Computed values

According to DFT-LDA, L12 LuAl3 [Pm-3m, #221] has a volume per atom of 17.4 Å³/atom.
According to DFT (PBEsol), Pt2Al3 [P-3m1, #164] has an elastic constant C33 of 312.5 GPa, an elastic constant C44 of 84.83 GPa, an isotropic Poisson ratio (VRH) of 0.288, a longitudinal wave speed cL in a polycrystal of 5.293 km/s, a S-wave velocity of the polycrystalline material of 2.886 km/s and a θD from the mean sound velocity of 381.4 K.
Experiment gives KMgH3 (Pm-3m) a = 4.01 Å (perovskite). At the DFT (PBEsol) level, KMgH3 [Pm-3m] shows an a-axis lattice constant of 3.968 Å, a density of 1.765 g/cc, a mean nearest-neighbour distance of 2.148 Å, a smallest first-neighbour distance of magnesium of 1.984 Å and a distance from Mg to its farthest first-shell neighbor of 1.984 Å.
When CaF2 (Fm-3m) at ambient pressure is measured, the smallest direct gap is 12.1 eV (far-UV reflectance). At the GW (G₀W₀@PBE) level, fluorite CaF2 (at 20 GPa) shows a theoretical lowest direct bandgap of 11.91 eV.
In experiments on BP (F-43m), the volume is 11.68 Å³/atom (diffraction). According to GFN1-xTB (tight binding), BP [P-6m2] has a volume per atom of 11.0 Å³/atom.
According to DFT (PBEsol), AlB2N3 [I-4m2, #119] (+1.6% biaxial strain in the (001) plane) has an a-axis lattice constant of 2.750 Å, a lattice parameter c of 11.81 Å, a density of 3.369 g/cc, a mean nearest-neighbour distance of 1.659 Å, a smallest first-neighbour distance of boron of 1.622 Å and a distance from B to its farthest first-shell neighbor of 1.631 Å.
At the DFT (PBEsol) level, LiRuAl2 [Fm-3m, #225] (on the lattice of LiRuGa2) shows an electronic DOS in a window of about ±0.2 eV centered on the Fermi energy of 0.383 states/eV per atom and a ⟨vF⟩ of 7.318 10⁵ m/s.
At the rev-vdW-DF2 level, ZnCu [P6_3/mmc, #194] (remark: doubtful) shows a ⟨vF⟩ of 9.973 10⁵ m/s.
At the DFT (PBEsol) level, MgGeN2 [P3m1, #156] (+0.75% biaxial strain in the (0001) plane) shows an ε⊥ (normal to the (0001) plane) of -0.364 %.
According to DFT (PBE), rock-salt TaC [Fm-3m, #225] (+0.8% biaxial strain in the (001) plane) has an electronic DOS in a window of about ±0.2 eV centered on the Fermi energy of 0.327 states/eV per atom, a ⟨vF⟩ of 9.323 10⁵ m/s, a strain energy per atom of 2.986 meV/atom and an average of the two in-plane principal stresses (tension taken as positive) of 6.042 GPa.
At the DFT (PBEsol) level, Rh3Ag [P4/mmm] shows an elastic constant C13 of 169.5 GPa, an elastic constant C33 of 296.7 GPa, an elastic constant C44 of 120.1 GPa, a directionally averaged bare plasma frequency of 6.439 eV, an in-plane Drude plasma frequency of 6.793 eV and an unscreened plasma frequency along c of 5.666 eV.
At the DFT (PBEsol) level, AgNi [P-3m1, #164] shows a density of 10.11 g/cc, a mean nearest-neighbour distance of 2.537 Å, an a-axis lattice constant of 2.701 Å, a lattice parameter c of 8.662 Å and an average nearest-neighbor distance at the 12-coordinate Ag site of 2.754 Å.
According to DFT (PBEsol), ScGaN2 [Cm] has a mean separation ⟨d⟩ between gallium and its 4 closest neighbors of 1.985 Å and a mean separation ⟨d⟩ between scandium and its 4 closest neighbors of 2.096 Å.
According to PET-MAD-S 1.6 (machine-learned potential), B2AsSb [P-4m2, #115] (+1.2% biaxial strain in the (001) plane) has a strain energy per atom of 3.319 meV/atom and an average of the two in-plane principal stresses (tension taken as positive) of 2.751 GPa.
At the DFT (PBEsol) level, antifluorite K2Te (remark: without LO-TO splitting) shows a maximum zone-center phonon frequency (no LO-TO splitting) of 112 cm-1.
According to r2SCAN meta-GGA, WNb3 [P4/mmm] has an elastic constant C13 of 152.3 GPa, an elastic constant C33 of 295.4 GPa, an elastic constant C44 of 22.96 GPa, a directionally averaged bare plasma frequency of 8.237 eV, an in-plane Drude plasma frequency of 8.329 eV and an unscreened plasma frequency along c of 8.050 eV.